Simulation summary

PET-MAD-S 1.6 (machine-learned potential) gives Zn2SeTe (P3m1) an elastic tensor component C44 of 21.99 GPa. DFT-LDA predicts that the orthorhombic Li2Bi2Se3S (100) surface (Imm2, orthorhombic) (14.0 Å thin film) has an E_vac − E_CBM of 4.39 eV. DFT (PBEsol) gives orthorhombic Ta2NbCo3Ge2Si (Amm2, orthorhombic) a mean bond length at the Ta site for 15-fold coordination of 2.873 Å. SevenNet-l3i5 (machine-learned potential) gives the monoclinic Co2GeSi (001) surface (P21, monoclinic) (9.1 Å thin film) a surface energy per unit area of 1.58 J/m^2. PBE+D3(BJ) gives the point defect Mg_{Al} in CuPt-ordered GaAlAs2 (1 of 7 replaced) a theoretical widest gap in the density of states around EF of 0.783 eV and a theoretical E_gap (HOMO-LUMO) of 0.000 eV. DFT (PBE) predicts that rhombohedral V3MoO6 (R3, rhombohedral) (remark: doubtful) has a D(E) averaged from about 0.4 eV below to about 0.4 eV above EF of 0.417 states/eV per atom, a degree of spin polarisation around EF of 32.56 % and a highest spin moment of any atom of 1.275 μ_B. DFT (PBE) gives ZrMoTi6S16 (Immm) a volume of 20.1 Å3/atom. DFT (PBEsol) predicts that the hexagonal YSeH (11-20) surface (P-6m2, hexagonal) (7.6 Å thin film) has a valence band maximum below the vacuum level of 4.93 eV. DFT (PBE) gives SnGe (R-3m) a lattice parameter a of 4.386 Å, a unit-cell edge length c of 21.77 Å, a volumetric mass density of 5.256 g/cm^3, an average nearest-neighbor distance ⟨dNN⟩ of 2.658 Å and a shortest distance between non-H atoms of 2.632 Å. DFT (PBEsol) gives Fe5Ni (Cmmm) an enthalpy of formation of 0.02 eV per atom. MACE-MPA-0 (machine-learned potential) predicts that the rhombohedral In2Al3Sb5 (11-20) surface (R3m, rhombohedral) (6.8 Å thin film) has a surface energy per unit area of 0.43 J/m^2. PET-OMat-S (machine-learned potential) gives the rhombohedral CoPt (11-20) surface (R-3m, rhombohedral) (5.3 Å thin film) a surface energy per unit area of 2.15 J/m^2. DFT (PBE) gives the point defect Lu_{i}× in monoclinic LuScSi2O7 (C2, monoclinic) (33-atom supercell, elemental reference states) a ΔEf of 3.81 eV. DFT-LDA predicts that the point defect Se_{P}× in monoclinic AlPSe4 (C2, monoclinic) (36-atom supercell, elemental reference states) (remark: doubtful: it includes the strain energy of another functional's geometry) has a ΔEf of 2.04 eV. DFT (PBEsol) predicts that rhombohedral Ta3CoW2Mo3 (R3, rhombohedral) has a D(E) averaged from about 0.4 eV below to about 0.4 eV above EF of 0.728 states/eV per atom, a degree of spin polarisation around EF of 8.85 % and a highest spin moment of any atom of 1.407 μ_B. DFT (PBEsol) gives the point defect V_{Ta}× in half-Heusler TaCoSb (24-atom supercell, elemental reference states) (remark: doubtful: it includes the strain energy of another functional's geometry) a ΔEf of -2.45 eV. r2SCAN meta-GGA predicts that monoclinic Ga2B2N2SbAs (Pm, monoclinic) has a volume of 13.7 Å3/atom. DFT (PBEsol) gives the (100) surface of TiGaSb (Fdd2) (5.3 Å film) a D(E) averaged from about 0.2 eV below to about 0.2 eV above EF of 0.785 states/eV per atom. DFT (PBE) gives the point defect Si_{P} in orthorhombic TlPbPS4 (Pnma, orthorhombic) (1 of 4 replaced) (remark: doubtful) a total magnetization of the cell of 0.000 μ_B and a highest spin moment of any atom of 0.000 μ_B. WC predicts that the (001) surface of CrB (Cmcm) (7.3 Å film) (remark: doubtful: it includes the strain energy of another functional's geometry) has a surface energy per unit area of 4.39 J/m^2. PET-OMat-S (machine-learned potential) gives orthorhombic MnFe3 (Cmmm, orthorhombic) (remark: without LO-TO splitting) a highest phonon wavenumber at q = 0 (without LO–TO splitting) of 307 cm-1. PBE+D3(BJ) predicts that a two-dimensional structure of orthorhombic GaTeCl (Pnnm, orthorhombic) (1L) has a cleavage energy Ecl of 0.26 J/m^2. DFT (PBEsol) predicts that the monoclinic RuCoSi2 (100) surface (P21, monoclinic) (4.6 Å thin film) has a D(E) averaged from about 0.2 eV below to about 0.2 eV above EF of 0.936 states/eV per atom and a highest spin moment of any atom of 0.000 μ_B. rev-vdW-DF2 predicts that a two-dimensional structure of monoclinic PdNb2S6 (C2/m, monoclinic) (2 ML) has a D(E) averaged from about 0.2 eV below to about 0.2 eV above EF of 0.171 states/eV per atom. r2SCAN meta-GGA predicts that a sheet of BiSbSeTe2 (Pm) (1 layer) (remark: doubtful) has a valence band maximum below the vacuum level of 5.19 eV. DFT (PBEsol) predicts that Ga substituting for Ge (site 1 of 2) in Mn6Ni16Ge7 (Fm-3m) (1 in 7) has a lattice parameter a of 11.18 Å, a mean dopant-site bond length (CN = 8) of 2.304 Å and a per-atom volume change ΔV/V0 of 0.082 %. DFT (PBEsol) predicts that the orthorhombic K2S3 (100) surface (Cmc21, orthorhombic) (10.7 Å thin film) has a surface energy per unit area of 0.28 J/m^2. When MgLa2TiO6 (P21/c) is measured, the volume is 12.10 Å³/atom (diffraction). DFT (PBEsol) gives MgLa2TiO6 (P21/c) a volume of 12.0 Å3/atom. revTPSS gives trigonal ZrTi3Re8 (P3m1, trigonal) (remark: doubtful: it includes the strain energy of another functional's geometry) a ΔH_mix relative to ZrRe2 (P63/mmc) and TiRe2 (P63/mmc) of 3.890 meV/atom. r2SCAN meta-GGA gives the point defect V_{Nb}× in rhombohedral Li2TaNbO6 (R3, rhombohedral) (40-atom supercell, elemental reference states) (remark: doubtful: it includes the strain energy of another functional's geometry) a ΔEf of 18.50 eV. rev-vdW-DF2 gives a neutral Se interstitial in WMoSe4 (P-6m2) (24-atom cell) a maximum atomic displacement in the host lattice of 0.337 Å. DFT (PBEsol) gives the point defect Ga_{Si} in 2H-SiC (P63mc, hexagonal) (1 of 18 replaced) a lattice parameter a of 3.083 Å, a unit-cell edge length c of 5.077 Å, a mean dopant-site bond length (CN = 4) of 1.997 Å and a per-atom volume change ΔV/V0 of 1.058 %.